DFT results

hexagonal Mn3Sn [P6_3/mmc] by r²SCAN+rVV10, corrected for spin-orbit coupling -> energy of formation -0.1 eV per atom
atokite (Pd3Sn) by MACE-MPA-0 (a learned potential that was trained on PBE), at its own relaxed structure and not DFT's -> energy of formation -0.5 eV per atom
cubic RuSe2 by r²SCAN+D4 -> energy of formation -0.6 eV per atom [experiment: formation enthalpy = -170.55 kJ/mol, or -0.5892 eV/atom]
L12 LaPd3 [Pm-3m] by PET-OMATPES (a learned potential that was trained on r²SCAN), at its own relaxed structure and not DFT's -> energy of formation -0.8 eV per atom
NaCl-type NaI by r2SCAN -> energy of formation -1.5 eV per atom [experiment: formation enthalpy = -288 kJ/mol (298 K)]
monoclinic KAsSe2 [Cc] by vdW-DF3-opt2 -> energy of formation -0.6 eV per atom
berthierite (FeSb2S4) by PBEsol -> energy of formation -0.3 eV per atom [experiment: formation enthalpy = -256.2 kJ/mol (298.15 K, critical compilation of equilibrium and calorimetric data)]
Sr-åkermanite (Sr2MgSi2O7) [P-421m] by vdW-DF3-opt2 -> energy of formation -3.2 eV per atom [experiment: formation enthalpy = -921.74 kcal/mol, or -3.3309 eV/atom (298 K)]